Computed values

RPBE on rescaled r2SCAN geometries predicts that ZrB2 (P6/mmm) has an E_form of -0.99 eV/atom. Measurements on ZrB2 (P6/mmm) find a formation enthalpy of -76 kcal/mol.
DFT (r2SCAN) gives RuAl (No. 221) an E_form of -0.72 eV/atom. Experimentally, it has a formation enthalpy of -124.1 kJ/mol (powder, direct synthesis calorimetry).
r2SCAN+rVV10 on rescaled r2SCAN geometries predicts that WC (No. 187) has an E_form of -0.21 eV/atom. As measured, it has a formation enthalpy of -38 kJ/mol (298 K).
RPBE//rev-vdW-DF2 predicts that Hf7P4 (No. 12) (remark: not checked against measurements) has an E_form (from solid Hf and black phosphorus) of -1.04 eV/atom.
r2SCAN+rVV10//rev-vdW-DF2 gives Pd2N (No. 58) (remark: not checked against measurements; counts from a falsely ferromagnetic state of an element; has imaginary modes) an E_form of 0.58 eV/atom.
rev-vdW-DF2 in VASP gives B2 CoAl an E_form of -0.61 eV/atom. In the lab, it shows a formation enthalpy of -26.4 kcal/mol (298 K).
RPBE//rev-vdW-DF2 gives B2 ScAl (Pm-3m) an E_form of -0.43 eV/atom.
RPBE//rev-vdW-DF2 predicts that zinc-blende BP (F-43m) (remark: not checked against measurements) has an E_form (from α-boron and black phosphorus) of -0.42 eV/atom.